{"formula": "W3S2Se4", "sg": "P3m1", "case": "+1% uniaxial strain along [11-20]", "xc": "rev-vdW-DF2", "hole mass (harmonic mean over directions) [m_e]": 0.910, "energy relative to the unstrained cell [meV/atom]": 1.131, "uniaxial stress, positive in tension [GPa]": 1.850}
{"formula": "InGaB2As4", "sg": "P1", "case": "+0.75% biaxial strain in the (001) plane", "xc": "DFT-PBEsol", "volume [Å³ per atom]": 19}
{"formula": "TaPtSi", "sg": "Cmcm", "xc": "vdW-DF-cx", "density of states within about 0.2 eV of the Fermi level [states/eV per atom]": 0.610, "energy relative to the Pnma structure [meV/atom]": 175.1}
{"formula": "Li6UO6", "sg": "#166", "case": "[1-100] axis strained uniaxially by +1%", "xc": "DFT (r2SCAN)", "mean transverse strain [%]": -0.295}
{"formula": "BaCaTi2O6", "sg": "#38", "case": "biaxial ε∥ = -1.5%, (010) plane", "xc": "DFT (r2SCAN)", "computed band gap [eV]": 2.5}
{"formula": "Ca2Rh3Zn", "sg": "#166", "xc": "DFT-PBEsol", "formation energy [eV per atom]": -0.4}
{"formula": "TiMoCo3Al3", "sg": "#115", "xc": "PBEsol+SOC", "density of states within about 0.2 eV of the Fermi level [states/eV per atom]": 0.700}
{"formula": "TiVPt2Se8", "sg": "P2/m", "case": "on the lattice of ZrVPt2Se8", "xc": "PBEsol+DMFT", "largest lasting moment of a d shell in the paramagnet [μB]": 1.358, "largest instantaneous moment of a d shell [μB]": 2.131, "mass enhancement of the quasiparticles": 2.323}
{"formula": "V2GaSi", "sg": "P63/mmc", "xc": "PET-OMAD-S (machine-learned potential)", "lowest optical phonon at the zone centre (negative if imaginary) [cm⁻¹]": 119.6}
{"formula": "NbCr5Mo6", "sg": "#71", "xc": "PET-OMat-S (machine-learned potential)", "shear modulus (Hill average) [GPa]": 96.85, "Young's modulus (Hill average) [GPa]": 254.7, "Poisson's ratio (Hill average)": 0.315, "longitudinal speed of sound in a polycrystal [km/s]": 6.311, "transverse speed of sound in a polycrystal [km/s]": 3.281, "elastic Debye temperature [K]": 450.5}
{"formula": "CaMn2P2", "sg": "I4/mmm", "case": "spins alternating (110) planes", "xc": "SOGGA11", "density of states within about 0.4 eV of the Fermi level [states/eV per atom]": 0.947, "largest spin moment on one atom [μB]": 0.620, "observed": "CaMn2P2 (P-3m1): ordered moment = 4.2 μB (for Mn, give or take 0.5, at a low temperature, by neutron diffraction, on a single crystal)"}
{"formula": "HfSn3S7Te", "sg": "#156", "xc": "optB88-vdW", "density of states within about 0.4 eV of the Fermi level [states/eV per atom]": 0.176}
{"formula": "SrPbH2O2ClBr", "sg": "#156", "case": "[11-20] axis strained uniaxially by +1.6%", "xc": "hybrid DFT (HSE06)", "computed band gap [eV]": 4.1}
{"formula": "O1-NiO2", "sg": "P-3m1", "case": "+3% uniaxial strain along [0001], other dimensions held", "xc": "optB86b-vdW", "remark": "doubtful: it relaxed to a cell whose proportions differ from the given one's by over 8%", "hole mass (harmonic mean over directions) [m_e]": 3.479, "energy relative to the unstrained cell [meV/atom]": 0.573, "uniaxial stress, positive in tension [GPa]": 1.068}
{"formula": "Mg2Cd3SeTe4", "sg": "#107", "xc": "DFT (r2SCAN)", "formation energy [eV per atom]": -0.7}
{"formula": "TiTa2W4", "sg": "C2/m", "xc": "DFT-PBEsol", "volume [Å³ per atom]": 16}